First-principles data

Au2Ag3 (R-3m) | r²SCAN | atomic volume: 17 Å3/atom
Cu$_8$Y$_3$PrP$_8$ (I4mm) | PET-OMat-S (machine-learned potential) | atomic volume: 16 Å3/atom
InPd$_5$AgSb (I4mm) | PET-OMAD-S (machine-learned potential) | atomic volume: 16 Å3/atom
SnIn$_3$Au$_3$ (R$\bar{3}$) | GGA-PBEsol | atomic volume: 24 Å3/atom
IrNiAg5 (Cm) | GGA-PBEsol | atomic volume: 15 Å3/atom
Rh$_2$La (P6$_3$/mmc) | MACE-MPA-0 (machine-learned potential) | atomic volume: 19 Å3/atom [expt.: Rh2La (Fd-3m): volume = 18.49 Å³/atom (diffraction)]
VTaTi$_2$O$_8$ (Imm2) | GGA-PBEsol | atomic volume: 11 Å3/atom
SrZrPt2 (P4/mmm) | PET-MAD-S 1.6 (machine-learned potential) | atomic volume: 22 Å3/atom
Zn$_2$NiFe (P4/mmm) | r²SCAN | atomic volume: 12 Å3/atom
NiTa$_4$P (P4/mcc) | MACE-MPA-0 (machine-learned potential) | atomic volume: 16 Å3/atom
AlIr$_2$Pt$_3$ (Cmmm) | r²SCAN | atomic volume: 15 Å3/atom
Cu$_5$HfSc$_4$ (P4/mmm) | GGA-PBEsol | atomic volume: 17 Å3/atom
HfCoNiIn (F-43m) | GGA-PBEsol | atomic volume: 15 Å3/atom
Ho$_2$CF$_2$ (P$\bar{3}$m1) | MACE-MPA-0 (machine-learned potential) | atomic volume: 15 Å3/atom
Mn$_2$Sc$_2$CSi$_2$ (I4/mmm) | r²SCAN | atomic volume: 15 Å3/atom
La$_5$Si$_2$O$_{12}$ (C2/m) | r²SCAN | atomic volume: 14 Å3/atom